We ran optB86b-vdW on CrPt₂Sn (space group Fm3̄m) (remark: not the ground state) and found that its N(E) within ~0.2 eV of E_F is 0.631 states/eV per atom, its mean Fermi velocity ⟨v_F⟩ is 5.020 10⁵ m/s, its degree of spin polarisation around E_F is 27.64 % and its largest atomic spin magnetic moment is 3.221 Bohr magnetons.

When alpha-PbO2-type SnO2 (space group Pbcn) is calculated with HSEsol, the computed lowest direct band-gap energy E_dir is 3.081 eV and the median optical excitation energy is 10.86 eV. Experiment gives SnO2 (Pbcn) a band gap of 3.74 eV (film, optical transmission).